Formula & Space group & Case & Method & Remark & Magnetization M [μ_B/atom] & lab value \\
\hline
Ba$_{2}$NiF$_{6}$ & I4/mmm, no. 139 & - & r²SCAN & - & 0.22 & - \\
Fe2Ru9Cu & P4/mmm & -0.75% biaxial strain in the (001) plane & r²SCAN & doubtful & 0.05 & - \\
Mn$_{2}$CuPb & F$\bar{4}$3m, no. 216 & - & MVS & - & 0.10 & - \\
Gd2MoO6 & I-42m & - & r²SCAN & - & 1.56 & - \\
USbTe & P4/nmm, no. 129 & - & r²SCAN & - & 0.91 & saturation moment per atom 0.6433 μB (2 K, vibrating-sample magnetometry) \\
GdBi$_{2}$O$_{4}$Cl & P4/mmm, no. 123 & -3% biaxial strain parallel to (001) & r²SCAN & - & 0.88 & - \\
BaCaMnO$_{4}$ & I4mm, no. 107 & - & mBJ & - & 0.00 & - \\
InNiF$_{3}$ & Pm$\bar{3}$m, no. 221 & - & r2SCAN0 & - & 0.00 & - \\
NpSe2 & P4/nmm & - & LDA & - & 1.27 & - \\
MgCoIrSn & F$\bar{4}$3m, no. 216 & (110) plane strained biaxially by +3%, remaining dimensions unchanged & revTPSS & - & 0.16 & - \\
Ba2RuNbO6 & I4/mmm & - & BEEF-vdW & - & 0.10 & - \\
Ta$_{3}$WFe$_{2}$ & P4/mmm, no. 123 & - & AM05 & - & 0.20 & - \\
Mn$_{2}$Fe$_{2}$Pd$_{3}$ & Imm2, no. 44 & +6.75% [100]/[010] shear strain & r²SCAN & doubtful: it relaxed to a cell whose proportions differ from the given one's by over 8% & 2.06 & - \\
CrAl & Fd$\bar{3}$m, no. 227 & (110) plane strained biaxially by +3%, remaining dimensions unchanged & r²SCAN & - & 0.00 & - \\
CrIr & P4/mmm, no. 123 & - & PBEsol+SOC & - & 0.00 & - \\
cerium fluorosulfide & P4/nmm, no. 129 & +1.5% biaxial strain parallel to (001) & HSE & - & 0.33 & - \\